Calculated properties

Cs4PCl (space group P-6m2) by PBEsol → a 5.894 angstrom, c 7.745 angstrom, ρ 4.262 g/cm3, mean NN distance 3.476 angstrom
Pb2TiSnO6 (space group P4/mmm) by PBE → a 4.060 angstrom, c 8.061 angstrom, ρ 8.459 g/cm3, mean NN distance 2.156 angstrom, shortest O–neighbor distance in the first coordination shell 1.937 angstrom, maximum first-shell O–neighbour separation r_max 2.094 angstrom
AgO4I (space group I-42m), biaxial ε_∥ = -0.5%, (001) plane by PBE+D3(BJ) → a 5.194 angstrom, c 7.169 angstrom, ρ 5.131 g/cm3, mean NN distance 1.913 angstrom, shortest O–neighbor distance in the first coordination shell 1.811 angstrom, maximum first-shell O–neighbour separation r_max 1.811 angstrom [experiment: unstrained AgO4I (I41/a): density = 5.57 g/cm³]
rock-salt HfC by PBEsol → a 4.605 angstrom, ρ 12.96 g/cm3, mean NN distance 2.302 angstrom, shortest C–neighbor distance in the first coordination shell 2.302 angstrom, maximum first-shell C–neighbour separation r_max 2.302 angstrom [experiment: a = 4.64 Å, density = 12.67 g/cm³ (NaCl type, X-ray density)]
Ca2ZrSnO6 (space group Pmm2) by PBEsol → a 4.030 angstrom, lattice parameter b 8.060 angstrom, c 4.206 angstrom, ρ 4.692 g/cm3, mean NN distance 2.091 angstrom
ZrSnS4, atomically thin sheet by PBEsol → a 3.627 angstrom, lattice parameter b 6.369 angstrom, mean NN distance 2.545 angstrom, z_max − z_min of the atomic positions 2.930 angstrom
cubic perovskite KNiF3 by PBEsol (remark: doubtful) → a 3.953 angstrom, ρ 4.161 g/cm3, mean NN distance 2.140 angstrom, shortest K–neighbor distance in the first coordination shell 2.795 angstrom, maximum first-shell K–neighbour separation r_max 2.795 angstrom [experiment: a = 4.015 Å (cubic perovskite), density = 3.99 g/cm³ (perovskite)]
Cd3Mg4S4Se3 (space group R3m) by PBEsol → a 4.136 angstrom, c 70.77 angstrom, ρ 3.800 g/cm3, mean NN distance 2.494 angstrom, shortest Se–neighbor distance in the first coordination shell 2.546 angstrom, maximum first-shell Se–neighbour separation r_max 2.635 angstrom
Mn2PCl (space group R-3m), at 3 GPa by PBE → a 3.647 angstrom, c 17.69 angstrom, ρ 4.309 g/cm3, mean NN distance 2.475 angstrom, shortest P–neighbor distance in the first coordination shell 2.357 angstrom, maximum first-shell P–neighbour separation r_max 2.357 angstrom
HfTiO4 (space group P-4m2), at 3 GPa by r2SCAN → a 3.464 angstrom, c 5.116 angstrom, ρ 7.854 g/cm3, mean NN distance 1.974 angstrom, shortest Ti–neighbor distance in the first coordination shell 1.951 angstrom, maximum first-shell Ti–neighbour separation r_max 1.951 angstrom [experiment: HfTiO4 (Pbcn) at ambient pressure: density = 7.21 g/cm³]
ordered SnHf0.5Ti0.5O3 (space group I4mm), P = 12 GPa by PBEsol → a 5.492 angstrom, c 8.089 angstrom, ρ 7.620 g/cm3, mean NN distance 1.991 angstrom, shortest O–neighbor distance in the first coordination shell 1.798 angstrom, maximum first-shell O–neighbour separation r_max 2.033 angstrom
Ba2ZrTaO6 (space group P4/mmm) by PBE → a 4.172 angstrom, c 8.375 angstrom, ρ 7.323 g/cm3, mean NN distance 2.243 angstrom, shortest O–neighbor distance in the first coordination shell 2.031 angstrom, maximum first-shell O–neighbour separation r_max 2.156 angstrom
SrV2Bi2O7 (space group R32) by PBE+U → a 5.693 angstrom, c 24.19 angstrom
ordered Sn0.25Si0.25Ge0.5 (space group P3m1), P3m1-ordered, unlike-pair fraction 33% by PBEsol → a 4.122 angstrom, c 20.20 angstrom, ρ 4.895 g/cm3, mean NN distance 2.470 angstrom
PdNiSi2 (space group Pmn21) by LDA → a 3.390 angstrom, lattice parameter b 5.328 angstrom, c 5.773 angstrom, ρ 7.047 g/cm3, mean NN distance 2.319 angstrom, shortest Pd–neighbor distance in the first coordination shell 2.317 angstrom
cubic CsSnBr3 (space group Pm-3m) by r2SCAN → a 5.824 angstrom, ρ 4.130 g/cm3, mean NN distance 3.153 angstrom [experiment: a = 5.803 Å (cubic perovskite, 300 K, powder XRD)]